According to LDA, trigonal Zn<sub>6</sub>Te<sub>5</sub>S (No. 157) has an orientationally averaged effective hole mass (harmonic average) of 0.241 m_0.

At the MACE-MPA-0 (machine-learned potential) level, CsCl-type LiAg shows a ΔH<sub>f</sub> of -0.23 eV/atom.

According to vdW-DF2, monoclinic MoSSe (No. 8) has an orientationally averaged effective hole mass (harmonic average) of 0.868 m_0.

According to PBE+U, monoclinic V<sub>2</sub>PO<sub>5</sub> (No. 15) has a net magnetization of 0.62 μ_B/atom. Experiment gives VP0.5O2.5 (alloy, C2/c) a saturation moment per atom of 0.0775 μB (2 K, magnetisation).

At the GGA-PBEsol level, trigonal ordered Sn<sub>0.5</sub>Si<sub>0.5</sub>C (No. 156) (-1% uniaxial strain along [0001]) shows a cell volume per atom of 13.0 Å³/atom.

At the GGA-PBEsol level, PbTeO3 (P21/m) (remark: doubtful) shows a conduction-band effective mass of 2.54 m_0.

According to CHGNet 0.3.0 (machine-learned potential), LaYIn2O6 (P3m1) (at 6 GPa) has a cell volume per atom of 13.4 Å³/atom.

According to r²SCAN, orthorhombic ordered Zr<sub>0.5</sub>Ti<sub>0.5</sub>O<sub>2</sub> (No. 47) (+1% uniaxial strain along [001]) has a unit-cell parameter a of 3.115 Å, a cell parameter along the b axis of 6.695 Å, a c-axis lattice parameter of 6.796 Å, a volumetric mass density of 4.759 g/cc, an avg. NN distance r<sub>NN</sub> of 2.012 Å and a minimum first-shell distance around Zr of 2.052 Å. Measurements on unstrained Zr0.5Ti0.5O2 (orthorhombic, Pbcn) find a density of 5.06 g/cm³.

At the GGA-PBE level, tetragonal TiWN<sub>2</sub> (No. 123) shows a cell volume per atom of 10.0 Å³/atom.

According to PBE+D3(BJ), Pd3P2S8 (P-3m1) (+3% uniaxial strain along [1-100]) has a unit-cell parameter a of 6.934 Å, a c-axis lattice parameter of 7.189 Å, a volumetric mass density of 3.602 g/cc, an avg. NN distance r<sub>NN</sub> of 2.112 Å, a minimum first-shell distance around P of 1.915 Å and a distance from phosphorus to the furthest atom in its first coordination sphere of 2.126 Å. Measurements on unstrained Pd3P2S8 (P-3m1) find a = 6.836, c = 7.239 Å (diffraction).

At the vdW-DF-cx level, orthorhombic ZnGeO<sub>2</sub> (No. 36) shows an orientationally averaged effective hole mass (harmonic average) of 0.604 m_0.

At the LDA level, cubic ordered KTa<sub>0.5</sub>Nb<sub>0.5</sub>O<sub>3</sub> (No. 225) (remark: doubtful: it includes the strain energy of another functional's geometry) shows a ΔH<sub>f</sub> of -3.00 eV/atom.